When a neutral Te vacancy (site 5 of 7) in trigonal GeBiSb3Te7 (No. 156) (36-atom cell, from the pure elements) is calculated with DFT (LDA) (remark: doubtful: it includes the strain energy of another functional's geometry), the formation enthalpy is 1.9 eV.
When a neutral O vacancy (site 1 of 2) in tetragonal niobium oxide (NbO2) (No. 88) (24-atom cell, Nb-rich) is calculated with PET-OMat-S (machine-learned potential), the formation enthalpy is 1.8 eV.
We ran DFT (LDA) on α-GeS and found that its electron band mass is 0.26 m₀.
We ran DFT (PBE) on zinc-blende AlP (F-43m) and found that its static dielectric constant is 10. Experiment gives AlP (F-43m) a static permittivity of 9.8 (compilation).
We ran MACE-MPA-0 (machine-learned potential) on orthorhombic Ni-Au-Sn compound Ni2AuSn(001) surface (No. 63) (4.3 Å film) and found that its γ_surf is 1.0 J/m^2.
We ran DFT (PBEsol) on neutral interstitial Al in rhombohedral indium gallium aluminum phosphide (InGa2AlP4) (No. 160) (32-atom cell, from the pure elements) (remark: doubtful) and found that its formation enthalpy is 2.8 eV.
We ran PET-OMAD-S (machine-learned potential) on cubic ordered AgBr0.75Cl0.25 (No. 221) and found that its θD from elastic constants is 141.7 K.
We ran DFT (r2SCAN) on WMoS3Se (Cm) and found that its hole conductivity effective mass (directional harmonic mean) is 0.686 m₀.
When monoclinic ordered TiSi0.5Ge0.5 (No. 11) is calculated with DFT (LDA) (remark: doubtful: it includes the strain energy of another functional's geometry), the formation enthalpy is -0.8 eV atom⁻¹.
When a freestanding sheet of 3R-WS2 (2 layers) is calculated with PBE+D3(BJ) (remark: doubtful), the CBM depth below vacuum is 3.8 eV.
We ran rVV10 on monoclinic iron nickel iodide (FeNiI4) (No. 11) and found that its formation enthalpy is -0.4 eV atom⁻¹.
When the (100) surface of orthorhombic hafnium oxide (HfO2) (No. 29) (10.6 Å film) is calculated with DFT (LDA) (remark: doubtful: it includes the strain energy of another functional's geometry), the γ_surf is 2.0 J/m^2.